First-principles data

NbMo4Si (No. 38) | DFT-PBEsol | mean density of states in a window of roughly ±0.4 eV centred on EF: 0.769 states/eV per atom | Hill shear modulus: 76.93 GPa | isotropic Young's modulus in the Voigt–Reuss–Hill (VRH) scheme: 209.0 GPa | highest Gamma-point phonon wavenumber of the calculated cell: 308.4 cm-1 | energy of mixing ΔE_mix (reference states: Nb5Si and Mo5Si, both in space group Cmmm): -25.12 meV per atom | Hill-averaged Poisson ratio: 0.359
Sr6HfO8 (No. 225) | OFR2 | volume per atom: 17.1 Å³ per atom
Nb6Mo2WPt3 (No. 71) | PET-OMat-S (machine-learned potential) (remark: doubtful: the cell and its end members may not have kept one structure) | energy of mixing ΔE_mix (reference states: Nb2MoPt and Nb2WPt, both in space group Fm-3m): -0.856 meV per atom
TaW2Ru (No. 216) | PET-OMAD-S (machine-learned potential) | bulk elastic modulus: 274 GPa
ScGaAl2N4 (No. 6), at p = 8 GPa | PET-MAD-S 1.6 (machine-learned potential) | volume per atom: 11.1 Å³ per atom
Au5Ag (No. 189), under +1.5% shear between [0001] and [11-20] | PET-OMAD-S (machine-learned potential) | frequency of the lowest Γ-point optical mode (negative values denote imaginary frequencies): 47.71 cm-1
KRbTiF4Cl2 (No. 8) | DFT-PBEsol (remark: doubtful) | effective mass of electrons: 9.12 m₀
In2AuAg (No. 225) | DFT-r2SCAN | volume per atom: 20.7 Å³ per atom
baddeleyite titanium dioxide, under +3% shear between [100] and [010] | DFT-r2SCAN | average nearest-neighbor distance ⟨dNN⟩: 1.905 Å | shortest O–X distance (X in the first shell): 1.850 Å | distance from oxygen to the furthest atom in its first coordination sphere: 2.251 Å
ordered VTe1.75Se0.25 (No. 156) | r²SCAN+D3(BJ) | total magnetic moment per atom: 0.43 μ_B/atom
Ga2Te5 (I4/m), +0.75% uniaxial strain along [100] | DFT-HSE06 | unit-cell parameter c: 6.914 Å | volumetric mass density: 5.609 g cm⁻³ | average nearest-neighbor distance ⟨dNN⟩: 2.700 Å | shortest Ga–X distance (X in the first shell): 2.648 Å | distance from gallium to the furthest atom in its first coordination sphere: 2.649 Å | average transverse strain: 0.029 % [experimental value: unstrained Ga2Te5 (I4/m): a = 7.913, c = 6.848 Å (X-ray diffraction); unstrained Ga2Te5 (tetragonal, I4/m): density = 5.85 g/cm³ (single crystal, directly measured density)]
Mg2Ge2P3As (No. 5) | DFT-PBEsol (remark: doubtful) | static relative permittivity: 12.7
NiSi (nickel monosilicide) (No. 59), under +3.38% shear between [001] and [010] | vdW-DF3-opt2 | calculated energy gap: 0.00 eV [experimental value: unstrained NiSi (Pnma): band gap = 0 eV (a metal, no gap)]
Hf2N2AtBr (No. 15) | r²SCAN+D3(BJ) | volume per atom: 23.6 Å³ per atom
MgScYAl (No. 216) | DFT-r2SCAN | volume per atom: 22.8 Å³ per atom
AuC4N3 (No. 46) | r²SCAN+D3(BJ) | highest Gamma-point phonon wavenumber of the calculated cell: 2332 cm-1
Ga5AlAs6 (No. 21) | DFT-r2SCAN | volumetric mass density: 5.014 g cm⁻³ | average nearest-neighbor distance ⟨dNN⟩: 2.454 Å | a: 5.670 Å | unit-cell parameter b: 17.00 Å | unit-cell parameter c: 5.670 Å | average nearest-neighbor distance at the 4-coordinate As site: 2.455 Å
HgCd3STe3 (No. 38) | DFT-PBEsol | highest Gamma-point phonon wavenumber of the calculated cell: 248.9 cm-1
L12 Pt3In (Pm-3m) | DFT-PBEsol (remark: without LO-TO splitting) | highest-frequency Γ mode without LO–TO splitting: 187 cm-1
AlPt (No. 123) | r²SCAN+SOC | mean density of states in a window of roughly ±0.2 eV centred on EF: 0.324 states/eV per atom
Sr4YSc7O16 (No. 6), at p = 8 GPa | DFT-r2SCAN | a: 9.577 Å | unit-cell parameter b: 3.172 Å | unit-cell parameter c: 11.20 Å | volumetric mass density: 4.931 g cm⁻³ | average nearest-neighbor distance ⟨dNN⟩: 2.143 Å | shortest Sc–X distance (X in the first shell): 2.045 Å
ZrRhPdCu (No. 47) | DFT (LDA) | mean density of states in a window of roughly ±0.2 eV centred on EF: 0.208 states/eV per atom | mean carrier speed at the Fermi energy: 3.984 10⁵ m/s
Mg3Cd2HgS6 (P3m1) | DFT-r2SCAN | hole effective mass (harmonic mean over directions): 0.510 m₀
BaPdO3 (No. 221) | LAK | mean density of states in a window of roughly ±0.2 eV centred on EF: 1.017 states/eV per atom | ΔE relative to P63mc: 156.8 meV per atom
sphalerite-type cadmium selenide, -1.5% uniaxial deformation along [110] | DFT-r2SCAN | energy difference ΔE with respect to the unstrained lattice: 0.892 meV per atom | σ (uniaxial, tension positive): -0.664 GPa
Ti2TaMoNb2C6 (No. 5), (001) in-plane biaxial strain of -0.5% | r²SCAN+rVV10+SOC | mean density of states in a window of roughly ±0.4 eV centred on EF: 0.320 states/eV per atom | energy difference ΔE with respect to the unstrained lattice: 1.067 meV per atom | mean in-plane stress (negative in compression): -3.253 GPa
Ni4ZnAl3 (No. 123) | DFT (LDA) | volume per atom: 11.3 Å³ per atom
Mg2Zn3S3Te2 (No. 160) | DFT-HSE06 | effective mass of electrons: 0.21 m₀
Rb3K3TeS2Se3 (No. 146), +0.75% uniaxial deformation along [1-100] | PET-OMat-S (machine-learned potential) | volume per atom: 38.5 Å³ per atom
HfTaCN (Pmma) | DFT-r2SCAN | volumetric mass density: 14.00 g cm⁻³ | average nearest-neighbor distance ⟨dNN⟩: 2.203 Å | a: 5.410 Å | unit-cell parameter b: 3.144 Å | unit-cell parameter c: 5.375 Å | average nearest-neighbor distance at the 6-coordinate Ta site: 2.255 Å
LuAl2Si2 (No. 164) | DFT-r2SCAN (remark: without LO-TO splitting) | highest-frequency Γ mode without LO–TO splitting: 385 cm-1
ordered Mo0.5W0.5Te2 (No. 164), m/n superlattice, m = 2, n = 2 | DFT-HSE06 | calculated energy gap: 1.18 eV